Computed values

RbAu3O2 (space group P-3m1) was studied in DFT-PBE, where its average volume per atom equals 27 Å³ per atom. Within SevenNet-l3i5+D3(BJ) (machine-learned potential), magnesium oxide (MgO) (space group P42/mnm) (uniaxially strained by +1% along [001]) is found to have a strain energy per atom of 0.412 meV per atom and a σ (uniaxial, tension positive) of 1.058 GPa. Within DFT-PBEsol, Fe6PtNi (space group P4/mmm) (uniaxially strained by -1% along [100]) is found to have a c-axis lattice parameter of 6.278 Å, a D_calc of 10.37 g cm⁻³, a mean distance to the closest neighbouring atom of 2.466 Å, a distance from platinum to the closest atom in its first coordination shell of 2.545 Å, a distance from Pt to its farthest first-shell neighbor of 3.139 Å and an average transverse strain of 0.429 %. Janus SnSSe (uniaxially strained by +3.6% along [11-20]) was studied in PBE+D3, where its average volume per atom equals 25 Å³ per atom. Within DFT-r2SCAN, TiSnS4 (space group I-4) is found to have a bulk modulus of 15 GPa. NiAs-type manganese selenide was studied in DFT-PBEsol, where its largest local magnetic moment (spin contribution) equals 3.799 Bohr magnetons. Within GFN1-xTB (tight binding), WSi3C4 (space group P3m1) is found to have a density of electronic states g(E) within roughly 0.4 eV on either side of the Fermi level of 0.217 states/eV per atom. Within DFT-PBEsol, MoTaNbC3 (space group P3m1) is found to have an average volume per atom of 11 Å³ per atom. Within DFT-PBEsol, FeB-type hafnium monosilicide (+1% isotropic strain within the (001) plane) is found to have a calculated bandgap of 0.0 eV. Al2NP (space group P3m1) was studied in optB88-vdW, where its calculated bandgap equals 0.0 eV. Ga2AlAs3 (space group Cm) was studied in DFT-PBEsol, where its electron effective mass m* equals 0.06 m_0. In the lab, GaP0.5As0.5 (alloy, F-43m) shows a smallest direct gap of 2.04 eV (polycrystal, 1e+17 carriers per cm³, 300 K, electroreflectance). Within GW (G0W0@LDA), CuAu-ordered Ga2PAs is found to have a calculated minimum direct band gap of 1.604 eV. TaW2 (space group Fmmm) was studied in DFT-PBE, where its density of electronic states g(E) within roughly 0.2 eV on either side of the Fermi level equals 0.464 states/eV per atom and its mean Fermi speed equals 7.505 10⁵ m/s. Within GW (G0W0@PBE), ScAlN2 (space group P-6m2) is found to have a calculated minimum direct band gap of 2.843 eV. Measurements on GaPO4 (P3121) at ambient pressure find a band gap of 7.1 eV. Within HSEsol, alpha-GaPO4 (space group P3121) (at 4 GPa) is found to have a calculated bandgap of 6.9 eV. sulfur (S) (space group P3121) was studied in DFT-PBE (remark: doubtful), where its hole effective mass (harmonic mean over directions) equals 2.504 m_0.